Calculations on GdNbO$_{4}$ (C2/c, No. 15) with TASK yield a largest spin moment on one atom of 6.749 μB. Calculations on the (100) surface of BaPtIn3 (P4/nmm) (7.2 Å film) with r2SCAN meta-GGA yield a mean distance to the nearest neighbour of 2.917 Å, a distance between the film's outermost nuclei of 5.420 Å and a shortest distance between two atoms of 2.647 Å. Calculations on TiAg$_{2}$F$_{8}$ (P-3m1, No. 164) with BLYP yield a formation energy of -2.23 eV per atom. Calculations on the monoclinic HfO$_{2}$ (110) surface (3.6 Å thick layer) with HSE06 hybrid DFT yield a theoretical smallest direct gap of 5.549 eV. In the lab, bulk HfO2 (monoclinic, P21/c) shows a smallest direct gap of 5.61 eV (powder, 300 K, diffuse reflectance). Calculations on neutral cobalt on the zinc site (Co_Zn) in CoZnSnO4 (Imma, orthorhombic) (28-site supercell) with HISS yield a net spin moment of the cell of 15 μB and a largest spin moment on one atom of 2.700 μB. With r2SCAN meta-GGA, we obtain for a neutral Ge vacancy (site 3 of 3) in IrGe2 (C2/m) (36-atom cell) a mean outward shift of the defect site's first shell of neighbours of 0.079 Å and a largest shift of a host atom of 0.124 Å. With HISS, we obtain for a Cu$_{\mathrm{Au}}$ center (site 1 of 2) in YAu$_{3}$ (Pmmn, No. 59) (site fraction 1/24) a density of states within about 0.4 eV of the Fermi level of 0.293 states/eV per atom. Calculations on a Pt$_{\mathrm{Rh}}$ center in CrRh$_{2}$Sn (P4/mmm, No. 123) (site fraction 1/16) with GGA-PBEsol yield a substitution energy of -0.05 eV. Calculations on Co$_{3}$Ni (P6$_{3}$/mmc, No. 194) with PBEsol+DMFT yield a largest lasting moment of a d shell in the paramagnet of 0.856 μB and a largest instantaneous moment of a d shell of 1.628 μB. With HSE06 hybrid DFT, we obtain for ZrAu (P4/nmm, No. 129) a density of states within about 0.4 eV of the Fermi level of 0.424 states/eV per atom. With GGA-PBEsol, we obtain for a Zr$_{\mathrm{Y}}$ center in YScCS (R3m, No. 160) (site fraction 1/13) a substitution energy of -0.70 eV. With DFT-LDA, we obtain for a Cu$_{\mathrm{Si}}$ center in A15 Mo$_{3}$Si (Pm-3n, No. 223) (site fraction 1/8) a density of states within about 0.4 eV of the Fermi level of 0.481 states/eV per atom.